DFT results

compound, space group, case, functional, remark, result, measured
lanthanum hafnium nitride (LaHfN2), R-3m, -, DFT-r2SCAN, -, cell volume per atom 14.3 Å³ per atom, -
intermetallic PdZn3, I4/mmm, -, DFT-r2SCAN, -, shear modulus 45 GPa; elastic modulus 121 GPa, -
beta-sodium aluminum dioxide, -, (110)-oriented surface, DFT-r2SCAN, -, surface energy 1.38 J/m2, -
Ag16In16PSe15S15At, P1, -, HSEsol, -, net magnetization 0.00 μB/atom, -
potassium molybdenum oxide (KMo2O5), P2/m, -, DFT-r2SCAN, -, B0 189 GPa, -
intermetallic Ti9Fe4Ir3Bi2, P4mm, -, DFT-r2SCAN, the magnetic order is undecided, net magnetization 0.28 μB/atom, -
cubic diamond (carbon), -, -, DFT-r2SCAN, -, B0 451 GPa, "bulk modulus 442 GPa (diamond, ultrasonic measurement)"
barium zirconium titanium sulfide (Ba10Zr4TiS20), I4/m, "(001)-oriented surface, against: TiO2", r2SCAN+rVV10, -, semilocal ionization energy 4.57 eV; EA (semi-local DFT) 3.87 eV, -
lead zinc indium selenide (PbZn6In8Se20), I-4, -, DFT-r2SCAN, -, cell volume per atom 27.2 Å³ per atom, -
CaCo3As8O16, P2/m, -, r2SCAN+U, -, ρ 4.26 g/cm3; formation energy with respect to competing phases 30 meV atom⁻¹, -
strontium gallium sulfide, Fddd, -, r2SCAN+rVV10, -, B0 46 GPa, -
nickel aluminum selenide (Ni5Al4Se12), P2/m, -, r2SCAN+rVV10, the magnetic order is undecided, net magnetization 0.19 μB/atom, -
Li2Sr3(O2)4, C2/m, -, DFT-HSE06, -, formation enthalpy -1.73 eV atom⁻¹, -
iron aluminum boride (Fe2AlB2), P4/mbm, -, DFT-r2SCAN, -, cell volume per atom 8.8 Å³ per atom, Fe2AlB2 (Cmmm): volume 9.28 Å³/atom (diffraction)
ScTaMn2Ni8, P-4m2, -, DFT-r2SCAN, -, net magnetization 0.83 μB/atom, -
KMoO2, R-3m, -, r2SCAN+U, -, calculated energy band gap 3.45 eV, -
orthorhombic Sm2TiO5, -, -, DFT-HSE06, -, ε_inf 3.89; lowest zone-center optical phonon frequency 74 cm-1; highest zone-centre phonon wavenumber with the longitudinal-optical (LO) correction 896 cm-1, -
chalcopyrite cadmium silicon diarsenide, -, -, a search for surface states (r2SCAN), may differ on a face or cut of like energy, calculated in-gap extent of unoccupied surface states below the bulk CBM 0.24 eV; calculated in-gap extent of occupied surface states above the bulk VBM 0.00 eV; calculated portion of the bandgap spanned by surface states 0.24 eV, -
Zr6In2C5, R-3m, no spin, DFT-r2SCAN, -, cell volume per atom 15.4 Å³ per atom, -
AuZn16Ge8Si8As31, P1, -, DFT-HSE06, -, bandgap calculated with spin–orbit coupling (SOC) 0.93 eV; ρ 5.09 g/cm3; formation energy with respect to competing phases 20 meV atom⁻¹, -
VO2F·H2O, P21, -, r2SCAN+rVV10, -, shear modulus 31 GPa; elastic modulus 73 GPa, -
Ga2Si2O7, C2/c, hydrogen interstitial (H_i), "derived from HSE06, and from the study of a defect (r2SCAN, against HSE06's band edges)", -, formation energy of H⁺ with the Fermi level at the H donor level 2.37 eV, -
Hf2HSe, P4/nmm, -, r2SCAN+rVV10, -, shear modulus 61 GPa; elastic modulus 147 GPa, -
intermetallic LiMg2Cu3, P63/mmc, -, DFT-r2SCAN, -, shear modulus 40 GPa; elastic modulus 102 GPa, -
intermetallic Li2CuAl, F-43m, -, DFT-r2SCAN, -, shear modulus 36.9 GPa; elastic modulus 91.3 GPa, -
calcium magnesium aluminum oxide (CaMgAl4O8), P21/m, -, "HSE06, of the electrons alone, at long wavelengths", -, birefringence 0.005; refractive index (RI) 1.781, -
copper gallium oxide (Cu2GaO4), I41/amd, (102)-oriented surface, DFT-r2SCAN, -, surface energy 1.25 J/m2, -
TaIBr3, C2/m, -, HSE06+D3, -, cell volume per atom 29.5 Å³ per atom, -
lithium silver iodide (Li4AgI5), I-4, -, r2SCAN+rVV10, -, shear modulus 5 GPa; elastic modulus 14 GPa, -
Mo3Ni20B6, C2/m, "(100) surface, no spin", DFT-r2SCAN, -, surface energy 2.56 J/m2, -
Ba2ZnSF4, Amm2, -, DFT-HSE06, -, calculated energy band gap 4.44 eV, -
thallium zinc rhodium selenide (TlZn2RhSe4), P3m1, -, DFT-HSE06, -, cell volume per atom 23.1 Å³ per atom, -